First-principles data

[HSE06 hybrid DFT] trigonal SSeZn₂ in P3m1, no. 156, point defect As_S, +1% (0001) epitaxial strain, dopant fraction 1/9 (remark: doubtful): net spin moment of the cell = 1 μB
[r2SCAN meta-GGA] trigonal AlN₂Ti in P3m1, no. 156, (11-20) slab, film 9.5 angstroms in thickness: density of states within about 0.2 eV of the Fermi level = 0.304 states/eV per atom
[PET-OMat-S (machine-learned potential)] trigonal AuBiCuSn in P3m1, no. 156: volume = 22.9 Å³/atom
[r²SCAN+D3(BJ)] monoclinic Ga₃In₃S₂Se₄ in Cm, no. 8: hole mass (harmonic mean over directions) = 0.341 m_e
[PET-MAD-S 1.6 (machine-learned potential)] monoclinic Al₂Mg₃N₄ in C2/c, no. 15, point defect Alᵢ×, vs. pure elements, 36 atoms/cell: defect formation energy = 5.63 eV
[rev-vdW-DF2] scacchite (Cl₂Mn) in R-3m, no. 166, ultrathin sheet, 2-layer-thick film (remark: not the ground state): largest spin moment on one atom = 4.436 μB
[r2SCAN meta-GGA] Y2BiO2 in I4/mmm, (100) surface, 9.7 Å film: density of states within about 0.2 eV of the Fermi level = 0.176 states/eV per atom
[PBE+D3(BJ)] HfZr3S8 in P-3m1, sheet, 1 layer: ionization energy = 6.39 eV
[DFT (PBEsol)] monoclinic AlIn₃N₄ in Cm, no. 8: volume = 14.1 Å³/atom
[revPBE] rhombohedral AlCu₄ in R-3m, no. 166, (0001) slab, film 10.4 angstroms in thickness (remark: doubtful): density of states at the Fermi level = 0.332 states/eV per atom
[HSE06+D3(BJ)] orthorhombic O₄SiSn in Pmn2₁, no. 31, (100) slab, film 7.5 angstroms in thickness (remark: doubtful: the cell's symmetry or starting geometry may have kept it from a lower structure): theoretical band gap = 1.94 eV
[WC] rutile MnF2 in P42/mnm, (001) surface, 5.0 Å film (remark: not the ground state): electron affinity = 3.06 eV
[PBE0@PBE] hexagonal CdSe: theoretical band gap = 2.18 eV; vs observed: band gap = 1.8 eV (295 K)
[DFT (PBEsol)] trigonal Al₂AsEuGa in P3m1, no. 156: lattice constant a = 4.226 Å, lattice constant c = 6.975 Å, density = 5.396 g/cm³, mean distance to the nearest neighbour = 2.625 Å, shortest distance between two atoms = 2.499 Å
[DFT (PBEsol)] rhombohedral C₂ScTa in R-3m, no. 166, (11-20) slab, film 6.3 angstroms in thickness: work function = 3.54 eV
[AM05] marcasite-type OsP₂, (010) slab, film 14.7 angstroms in thickness: ionization energy = 5.28 eV
[r2SCAN meta-GGA] monoclinic PtS₂Se₂Sn in Pm, no. 6, point defect Pt_Se× (next to 2 Pt and 1 Sn), vs. pure elements, 24 atoms/cell (remark: doubtful: it includes the strain energy of another functional's geometry): defect formation energy = 1.42 eV
[PBE+D3] InSb, (110) slab, film 11.7 angstroms in thickness (remark: doubtful: it includes the strain energy of another functional's geometry): surface energy = 0.51 J/m2
[WC] orthorhombic Cl₂Ga in Pnna, no. 52, (001) slab, film 4.7 angstroms in thickness: ionization energy = 6.66 eV
[DFT (PBE)] monoclinic Ag₂Al₂Cu in C2/m, no. 12: volume = 15.6 Å³/atom
[DFT (PBEsol)] Ge₃O₄Sn, ultrathin sheet: theoretical band gap = 2.36 eV
[GFN1-xTB (tight binding)] monoclinic GeSi₄ in Cm, no. 8: theoretical widest gap near the Fermi level = 0.427 eV, theoretical gap between filled and empty levels = 0.427 eV; vs observed: Si0.8Ge0.2 (alloy, amorphous): optical gap = 1.62 eV (film, hydrogenated (a-Si1-xGex:H), glow discharge)
[HSE06@PBE] alpha-SnSe in Pnma, sheet, 2 layers: ionization energy = 4.64 eV; vs observed: SnSe (orthorhombic (GeS-type, Pnma)): ionisation energy = 4.92 eV ((100) face, XPS secondary cut-off)
[DFT (PBEsol)] cubic Cu₄OS in P-43m, no. 215: birefringence (extraordinary less ordinary index) = 0.000
[r²SCAN+rVV10] hexagonal MoNbSe₂Te₂ in P-6m2, no. 187, vanadium on the Nb site, x_V = 25%: net spin moment of the cell = 2.615 μB, largest spin moment on one atom = 1.586 μB
[HSE06@PBE] rhombohedral F₄PbSr in R-3m, no. 166: theoretical smallest direct gap = 6.277 eV
[r2SCAN meta-GGA] monoclinic AlBP₂ in C2/m, no. 12: volume = 15.7 Å³/atom
[r2SCAN meta-GGA] CdHf₄Pt, (100) thin film, film thickness ca. 12 Å, Miller indices {001} in the underlying tetragonal lattice, Nb substitution at the outermost Hf positions: theoretical band gap = 0.00 eV
[rev-vdW-DF2] monoclinic MoS₆W₂ in Cm, no. 8, ultrathin sheet, 3-layer-thick film (remark: doubtful): ionization energy = 5.54 eV
[revPBE+D3(BJ)] Li2GaAlO4 in C2/m, (010) surface, 7.1 Å film: ionization energy = 5.68 eV
[DFT (PBEsol)] orthorhombic IrO₄Rh in Cmmm, no. 65, point defect Va_Ir×, 24 atoms/cell: mean outward shift of the defect site's first shell of neighbours = 0.095 Å, largest shift of a host atom = 0.128 Å
[DFT (PBE)] rhombohedral Al₂As₂Ga₃P₃ in R3m, no. 160, (11-20) slab, film 7.8 angstroms in thickness (remark: doubtful: it includes the strain energy of another functional's geometry): surface energy = 0.70 J/m2